Task: estimate the r2SCAN+D3 result for MgCu2-type ZrZn2.
Answer: a-axis lattice constant 7.305 Å
In experiments on it, a = 7.396 Å (C15 Cu2Mg type).

Task: estimate the HSE result for beta-Bi2Mo2O9.
Answer: a-axis lattice constant 11.959 Å, unit cell dimension b 10.875 Å, c 16.977 Å and β 134.64 °

Q: What does GGA-PBEsol give for CeRu4P12 (Im-3, cubic)?
A: The a-axis lattice constant is 8.008 Å.
When it is measured, a = 8.038 Å (filled skutterudite).

Q: What does RPBE give for AuSe (C2/m, monoclinic) (remark: it relaxed far from the starting structure)?
A: The a-axis lattice constant is 13.489 Å, the unit cell dimension b is 3.778 Å, the c is 6.531 Å and the β is 96.14 °.
Experimentally, AuSe (C2/m) has a = 8.355, b = 3.663, c = 6.262 Å (X-ray diffraction, on the paper's own axes).